With r²SCAN, we obtain for monoclinic Sr2CrRuO6 [#12] a net magnetic moment μ of 0.00 μB per atom.
Calculations on rhombohedral ZrOS [#166] (compare: structure) with PBEsol yield a GGA-PBEsol atomic volume of 16.73 A^3/atom and an E_f (PBEsol) of -2.522 eV/atom. In the lab, ZrOS (P213) shows a volume of 15.40 Å³/atom (diffraction).
With a learned potential, which relaxed it where DFT didn't, we obtain for Ti3N4 [I4/mmm] an equilibrium volume predicted by a machine-learned interatomic potential of 10.16 A^3/atom, a ML-potential formation energy at its own relaxed geometry of -1.295 eV/atom and a ML-predicted energy above hull at the ML-relaxed geometry of 250 meV/atom.
With rev-vdW-DF2, we obtain for orthorhombic ReNCl2 [#44] a net magnetic moment μ of 0.00 μB per atom.
With PBE, we obtain for ZrFeB [P4/nmm] a net magnetic moment μ of 0.38 μB per atom.
Calculations on CdFeF6 [C2] with r2SCAN+U yield a calculated band-gap energy of 0.17 eV.
With r2SCAN+rVV10, we obtain for monoclinic RbCuCl4 [#15] an enthalpy of formation of -1.22 eV/atom.
Calculations on monoclinic Fr3AlCl6 [#15] with r2SCAN+rVV10 yield an enthalpy of formation of -2.17 eV/atom.
Calculations on trigonal BiTeF [#156] with r2SCAN+rVV10 yield a density of 7.97 g/cm3, an energy relative to competing phases of 94 meV/atom and an E_coh of 3.22 eV/atom.
Calculations on tetragonal Cs2HgPdCl6 [#139] with HSE06 yield a calculated band-gap energy of 2.15 eV.
Calculations on cubic Ca3Fe2Si3O12 [#230] with a Pourbaix diagram (r2SCAN, with tabulated energies of ions and oxides) yield a log10(aqueous solubility in mol/kg) at pH 13, 1 V of -5.0.
Calculations on YTiSb [I4/mmm] with PBE yield a density of 6.10 g/cm3, an energy relative to competing phases of 47 meV/atom, an E_coh of 4.79 eV/atom and an electronic DOS g(EF) of 1.21 per eV per atom.
Calculations on rhombohedral Mg3MnO4 [#166] with r2SCAN+U yield an enthalpy of formation of -2.77 eV/atom.
Calculations on tetragonal Zr2Ni2Sn [#136] with r²SCAN yield an atomic volume of 17.0 A^3/atom. In experiments on Zr2Ni2Sn (P4/mbm), the volume is 17.05 Å³/atom (diffraction).
With r²SCAN, we obtain for cubic CsPtBr3 [#221] a G of 22 GPa and a Young's modulus of 57 GPa.
Calculations on ScMnP [P63mc] with r²SCAN yield an atomic volume of 15.7 A^3/atom.
With r2SCAN+U, we obtain for rhombohedral Cu3Co3O8 [#166] an atomic volume of 9.9 A^3/atom.
Calculations on hexagonal TiPtGa [#194] with PBE yield a G of 53.5 GPa and a Young's modulus of 145 GPa.
Calculations on orthorhombic TcIrGa4 [#22] with r²SCAN yield a net magnetic moment μ of 0.00 μB per atom.
Calculations on CsCu2Se2 [C2/m] with r2SCAN+rVV10 yield a density of 5.88 g/cm3, an energy relative to competing phases of 24 meV/atom, an E_coh of 3.53 eV/atom and an electronic DOS g(EF) of 0.57 per eV per atom.
Calculations on BaMn2P2 [I4/mmm] (double counting: following, kelvin: 600) with PBEsol+DMFT at 600 K yield a proportion of states on the magnetic ions at that gap's poorer edge of 0.0 %.
Calculations on LiCaBN2 [P4/nmm] with r²SCAN yield an atomic volume of 12.5 A^3/atom.
Calculations on monoclinic AuCl3 [#14] with HSE06 yield a calculated band-gap energy of 2.39 eV.
Calculations on trigonal Rb2Sr2Te2O9 [#164] with r2SCANh yield a net magnetic moment μ of 0.00 μB per atom.